{"compound": "Co₃Pd₂Si₅", "space_group": "P4/mmm", "method": "DFT-LDA", "electronic density of states near the Fermi level (within about 0.2 eV) [states/eV per atom]": 0.730}
{"compound": "InGeP", "space_group": "P6₃mc", "system": "-3% biaxial strain parallel to (112̄0)", "method": "DFT (r2SCAN)", "electronic density of states near the Fermi level (within about 0.2 eV) [states/eV per atom]": 0.354}
{"compound": "Zn5SeTe4", "space_group": "I-4m2", "method": "SevenNet-l3i5 (machine-learned potential)", "bulk elastic modulus [GPa]": 48}
{"compound": "Zr₂WCr₂Mo", "space_group": "C2/m", "method": "revTPSS", "electronic density of states near the Fermi level (within about 0.2 eV) [states/eV per atom]": 0.600}
{"compound": "H₃Se₂", "space_group": "P1", "method": "rev-vdW-DF2", "modulus of rigidity (Hill average) [GPa]": 5.05, "Hill Young's modulus EH [GPa]": 12.64, "Hill-averaged Poisson ratio": 0.250}
{"compound": "HfZr₃Mo₂Si₄", "space_group": "Amm2", "system": "(001)-plane biaxial strain: +2%, cell clamped out of plane", "method": "rMS-RPBEl", "electronic density of states near the Fermi level (within about 0.2 eV) [states/eV per atom]": 0.370}
{"compound": "Cd2LaRh", "space_group": "Cmcm", "method": "hybrid DFT (HSE06)", "electronic density of states near the Fermi level (within about 0.2 eV) [states/eV per atom]": 0.414}
{"compound": "BeCu₂SiS₄", "space_group": "Aem2", "method": "DFT (r2SCAN)", "V/N [Å^3/atom]": 16.6}
{"compound": "MnOsSi₂", "space_group": "P2₁", "method": "DFT (r2SCAN)", "remark": "doubtful", "spin polarization P close to the Fermi level [%]": -59.08}
{"compound": "trüstedtite (Ni₃Se₄)", "system": "+1.5% biaxial strain parallel to (001)", "method": "hybrid DFT (HSE06)", "calculated VBM–CBM gap [eV]": 0.00, "experimental value": "unstrained Ni3Se4 (C2/m): band gap 0 eV (metallic, no gap)"}
{"compound": "Sc₄Ag₂HgAl", "space_group": "R3̄m", "method": "DFT (r2SCAN)", "bulk elastic modulus [GPa]": 87}
{"compound": "RbNaPb₂Sb₂", "space_group": "P3m1", "method": "PET-OMat-S (machine-learned potential)", "remark": "without LO-TO splitting", "ω_max(Γ) [cm-1]": 145}